Calculated properties

Q: What does DFT-PBEsol give for cubic PbTiO3 [Pm-3m] (at 8 GPa)?
A: The computed smallest direct gap is 1.508 eV.

Q: What does PBE0@PBE give for HfS2Se2Sn [P3m1, no. 156] (at 2 gigapascals)?
A: The computed smallest direct gap is 2.792 eV.

Q: What does SevenNet-l3i5+D3(BJ) (machine-learned potential) give for hexagonal cadmium sulfide ((10-10) in-plane biaxial strain of +1%)?
A: The lowest optical phonon at the zone centre (negative if imaginary) is 34.43 cm⁻¹.

Q: What does DFT-PBEsol give for gallium arsenide (GaAs) [P63mc, no. 186] (same cell size and shape as InAs) (remark: doubtful)?
A: The elastic constant C44 is 25.80 GPa, the Poisson's ratio (Hill average) is 0.015, the longitudinal speed of sound in a polycrystal is 3.684 km/s, the transverse speed of sound in a polycrystal is 2.585 km/s and the elastic Debye temperature is 274.3 K.
As measured, unstrained GaAs (F-43m) has a Poisson's ratio of 0.23, a longitudinal speed of sound of 5.09 km/s (298 K), a transverse speed of sound of 3.35 km/s (300 K) and a Debye temperature of 360 K (effective value at 300 K).

Task: estimate the PET-OMat-S+D3(BJ) (machine-learned potential) result for BiAgSeTe [R3m].
Answer: bulk modulus 58 GPa

Task: estimate the revTPSS result for NaCl-type holmium arsenide ((110) in-plane biaxial strain of -1.5%) (remark: not the ground state).
Answer: computed band gap 0.00 eV

Q: What does PET-OMat-S (machine-learned potential) give for Pb2SeTe [R-3m, no. 166]?
A: The shear modulus (Hill average) is 18.99 GPa, the Young's modulus (Hill average) is 49.89 GPa, the elastic constant C11 is 69.30 GPa, the elastic constant C12 is 26.23 GPa, the elastic constant C13 is 38.28 GPa and the elastic constant C33 is 57.47 GPa.

Task: estimate the DFT-PBEsol result for a sheet of indium(I) iodide (InI).
Answer: hole mass (harmonic mean over directions) 0.237 m_e

Q: What does DFT-PBE give for AuPdSn8 [C222, no. 21] ((001) in-plane biaxial strain of -0.75%)?
A: The volume is 25.2 Å³/atom.

Task: estimate the SevenNet-l3i5 (machine-learned potential) result for GePbSSe [P4/mmm, no. 123].
Answer: formation energy -0.29 eV/atom

Q: What does DFT (LDA) give for In2N4ScY [P2/m, no. 10]?
A: The bulk modulus is 196 GPa.

Q: What does DFT-PBE give for Te3V2 [R-3, no. 148] ((0001) in-plane biaxial strain of -2%)?
A: The strain normal to the (0001) plane is 1.988 %.

Q: What does DFT (LDA) give for a sheet of GeS4Sb2 (same cell size and shape as GeSb2Se4) (remark: doubtful)?
A: The density of states within about 0.2 eV of the Fermi level is 0.149 states/eV per atom.

Task: estimate the DFT-PBEsol result for cubic barium titanate [Pm-3m, no. 221] ((001) in-plane biaxial strain of +1.6%).
Answer: volume 12.9 Å³/atom
Measurements on unstrained BaTiO3 (Pm-3m) find a volume of 13.61 Å³/atom (diffraction).

Q: What does DFT-PBEsol give for AlGaInO6Sc [Cm, no. 8] (uniaxial strain ∥ [010]: +1.6%, transverse dimensions constant)?
A: The mean electron effective mass is 0.33 m_e.

Task: estimate the SCAN result for TiMo2Ni9 [R3m].
Answer: density of states within about 0.4 eV of the Fermi level 0.796 states/eV per atom

Task: estimate the revTPSS result for As4Mg2SiSn [C2, no. 5].
Answer: hole mass (harmonic mean over directions) 0.208 m_e

Q: What does HSE06@PBE give for SrC2N2Se2 [C2/c] (on the lattice of SrC2N2S2)?
A: The computed band gap is 4.33 eV.

Q: What does DFT-PBE give for O8Ti3V [P-4m2, no. 115] (-0.8% uniaxial deformation along [001])?
A: The net magnetic moment is 0.08 μB/atom.

Task: estimate the PBE+D3(BJ) result for Ga2SSe [R3m, no. 160] (at 3 gigapascals).
Answer: lattice constant a 3.638 Å, lattice constant c 22.42 Å, density 4.854 g/cm³, mean distance to the nearest neighbour 2.392 Å, shortest distance from Ga to its first shell of neighbours 2.357 Å and longest distance from Ga to its first shell of neighbours 2.434 Å

Task: estimate the DFT-PBE result for α-quartz silica (at 1.5 gigapascals).
Answer: computed band gap 6.15 eV
Experimentally, SiO2 (quartz, P3121) at ambient pressure has a band gap of 9.0 eV (approximate).

Q: What does HSE06@PBE give for lead indium niobate (Pb2InNbO6) [Amm2, no. 38]?
A: The computed smallest direct gap is 3.918 eV.

Q: What does rev-vdW-DF2 give for MoReTe4 [Cm]?
A: The mean distance from the Te site to its 3 nearest neighbours is 2.746 Å.

Q: What does DFT (LDA) give for ReS2Te2V [P-6m2, no. 187] (at 1 gigapascals)?
A: The spin polarisation near the Fermi level is -16.28 %.

Task: estimate the DFT-PBE result for willemite-II silicon nitride.
Answer: bulk modulus 252 GPa
In the lab, Si3N4 (P63/m) shows a bulk modulus of 270 GPa (equation of state).

Task: estimate the DFT-PBE result for germanium (Ge) [C2/m, no. 12].
Answer: density of states within about 0.4 eV of the Fermi level 0.436 states/eV per atom

Q: What does DFT-PBE give for wurtzite zinc selenide [P63mc, no. 186]?
A: The bulk modulus is 58 GPa.
In the lab, ZnSe (zincblende, F-43m) shows a bulk modulus of 62.4 GPa.

Task: estimate the PET-OMat-S (machine-learned potential) result for AuFeO7V2 [C2, no. 5] (remark: without LO-TO splitting).
Answer: highest zone-center phonon frequency 860 cm-1

Q: What does DFT-HSE06 give for ScBi2FeO6 [R3] (+2.25% biaxial strain in the (0001) plane) (remark: not the ground state)?
A: The computed band gap is 3.48 eV.

Task: estimate the DFT-PBE result for rhombohedral KNbO3 [R3m].
Answer: shear modulus (Hill average) 31.73 GPa, Young's modulus (Hill average) 86.09 GPa, Poisson's ratio (Hill average) 0.357, longitudinal speed of sound in a polycrystal 5.650 km/s, transverse speed of sound in a polycrystal 2.668 km/s and elastic Debye temperature 376.2 K

Task: estimate the DFT-PBEsol result for M'-yttrium tantalate ((100) in-plane biaxial strain of +1.5%).
Answer: longest distance from O to its first shell of neighbours 1.992 Å and strain normal to the (100) plane -1.020 %

Task: estimate the DFT-r2SCAN result for MnW [R-3m, no. 166] (remark: not the ground state; doubtful: it includes the strain energy of another functional's geometry).
Answer: energy relative to the Cmmm structure 228.4 meV/atom